First-principles data

Q: What does DFT (PBEsol) give for K2Ba2BiSb [P-4m2]?
A: The formation energy is -0.73 eV per atom.

Task: estimate the DFT (PBEsol) result for ordered Sr0.8Ca0.2Te [I4/mmm].
Answer: volume 35.1 Å³ per atom

Q: What does rSCAN give for Cu2ZnSnS4 [I-42m] (remark: doubtful: it includes the strain energy of another functional's geometry)?
A: The formation energy is -0.58 eV per atom.
As measured, Cu2ZnSnS4 (I-4) has a formation enthalpy of -467.6 kJ/mol.

Task: estimate the r²SCAN+D3(BJ)-ATM result for lithium metavanadate [Cm].
Answer: volume 15.0 Å³ per atom

Q: What does DFT-LDA give for rubidium hexachlorozirconate [R-3]?
A: The volume is 26.1 Å³ per atom.
Experiment gives Rb2ZrCl6 (Fm-3m) a volume of 29.29 Å³/atom (diffraction).

Q: What does r²SCAN+D3(BJ) give for sulfur [Cmcm] (at 8 GPa)?
A: The calculated band gap is 0.45 eV.
As measured, S (Fddd) at ambient pressure has a band gap of 2.5 eV.

Task: estimate the MACE-MPA-0+D3(BJ) (machine-learned potential) result for In5As2PSO2 [Pmm2].
Answer: formation energy -0.54 eV per atom

Q: What does r2SCAN meta-GGA give for AlN [P42/mnm] (+1% biaxial strain in the (110) plane)?
A: The energy relative to the unstrained cell is 2.917 meV/atom and the mean in-plane stress, positive in tension is 4.514 GPa.

Task: estimate the PET-MAD-S 1.6 (machine-learned potential) result for HfThF8 [I-4m2] (remark: without LO-TO splitting).
Answer: highest zone-center phonon 558 cm⁻¹

Q: What does HSE06 hybrid DFT give for Al5As2Sb3 [I-4m2] (+2% biaxial strain in the (001) plane)?
A: The calculated smallest direct gap is 1.322 eV.

Task: estimate the r²SCAN+rVV10 result for Ir2CuNi [I-4m2].
Answer: density of states within about 0.2 eV of the Fermi level 0.878 states/eV per atom and mean Fermi velocity 3.276 10⁵ m/s

Q: What does r²SCAN+D3(BJ) give for NaGeO6I [P312] (-2% biaxial strain in the (0001) plane)?
A: The calculated band gap is 3.83 eV.

Task: estimate the r2SCAN meta-GGA result for SrNiSi [P4/nmm].
Answer: formation energy -0.52 eV per atom

Task: estimate the r²SCAN50 result for MgPb2S2Se [I4/mmm] (at 8 GPa).
Answer: calculated smallest direct gap 3.323 eV

Q: What does Tersoff (force field) give for silica [Ibam] (-1.2% uniaxial strain along [100])?
A: The volume is 14.3 Å³ per atom.
Measurements on unstrained SiO2 (P3121) find a volume of 12.58 Å³/atom (diffraction).

Q: What does r2SCAN meta-GGA give for RbCrSe2 [I-4m2]?
A: The volume is 28.3 Å³ per atom.

Task: estimate the DFT (PBEsol) result for LaScAg2F8 [I4/mmm].
Answer: static dielectric constant 12.9

Task: estimate the DFT (PBEsol) result for fluorite-type CoSi2 [Fm-3m] (-2% uniaxial strain along [111]).
Answer: phonon-limited resistivity at 300 K 9.1 μΩ cm
In experiments on unstrained CoSi2 (fluorite, Fm-3m), the resistivity is 15 μΩ cm (298 K, approximate).

Task: estimate the HSE06 hybrid DFT result for ordered ScSi0.5Ge0.5 [Amm2].
Answer: transverse speed of sound in a polycrystal 4.108 km/s and elastic Debye temperature 511.7 K

Q: What does HSE06 hybrid DFT give for SrBiBO4 [C2/m]?
A: The calculated smallest direct gap is 4.454 eV.

Q: What does PBEsol+D4 give for ordered Cs0.5Na0.5H [R3m]?
A: The electron effective mass is 0.40 electron masses.

Q: What does DFT (PBEsol) give for γ′-TiCo3 (-2.4% biaxial strain in the (111) plane) (remark: doubtful: the cells may be in different spin or electronic states, so their differences needn't come from the stated change)?
A: The energy relative to the unstrained cell is 8.533 meV/atom and the mean in-plane stress, positive in tension is -10.71 GPa.

Q: What does HISS+SOC give for LaNbO4 [I41/a] (+1.5% uniaxial strain along [001])?
A: The calculated smallest direct gap is 6.685 eV.
Experimentally, LaNbO4 (C2/c) has an optical gap of 4.35 eV (from a fit that allows for excitons, at an unstated temperature, by diffuse reflectance, on a powder).

Q: What does DFT (PBEsol) give for BaSm2O3 [P-3m1]?
A: The bulk modulus is 105 GPa.

Q: What does r²SCAN+D3(BJ)-ATM give for ZrVBr6 [P-31m] (at 1.5 GPa)?
A: The largest spin moment on one atom is 2.486 μB.

Task: estimate the HSE06 hybrid DFT result for MnZnP2O7 [C2].
Answer: largest spin moment on one atom 4.613 μB

Task: estimate the SevenNet-0 (machine-learned potential) result for Zr2TiHfN4 [I4/mmm].
Answer: volume 11.6 Å³ per atom

Q: What does HSE06 hybrid DFT give for Cu2CdSiS2Se2 [Fmm2] (at 1 GPa)?
A: The longest distance from Cd to its first shell of neighbours is 2.622 Å and the change in volume is -1.431 %.

Task: estimate the r2SCAN meta-GGA result for CaAl2C2 [P-3m1] (at 8 GPa) (remark: without LO-TO splitting).
Answer: highest zone-center phonon 643 cm⁻¹

Q: What does HSE06 hybrid DFT give for MnGaAl [P4_2/mmc]?
A: The density of states within about 0.2 eV of the Fermi level is 0.344 states/eV per atom, the spin polarisation near the Fermi level is -11.44 % and the largest spin moment on one atom is 3.628 μB.

Task: estimate the HSE06 hybrid DFT result for TaNbPt4Al6 [I4/mmm].
Answer: formation energy -0.87 eV per atom

Task: estimate the PET-OMAD-S (machine-learned potential) result for Mg2Lu2Zr [I4/mmm].
Answer: volume 24.4 Å³ per atom